Calculated properties

Q: What does PBE+D3(BJ) give for SnSSe (Cm) (-0.8% biaxial strain in the (001) plane)?
A: The me* is 0.44 mₑ.

Task: estimate the r2SCAN result for trigonal tellurium.
Answer: elastic constant C33 60.27 GPa, elastic constant C44 24.30 GPa, Poisson's ratio (Voigt–Reuss–Hill average) 0.216, polycrystalline longitudinal sound velocity 2.321 km s⁻¹, speed of sound (shear waves, polycrystal) 1.397 km s⁻¹ and θD from the mean sound velocity 139.2 K
In experiments on Te (P3221), the C33 is 71 GPa (single crystal), the C44 is 31 GPa, the Poisson's ratio is 0.33 (hexagonal), the longitudinal speed of sound is 2610 m/s (hexagonal, 293 K), the transverse speed of sound is 1.41 km/s (polycrystal, 98% dense, ultrasonic pulse-echo) and the Debye temperature is 153 K (low-temperature value).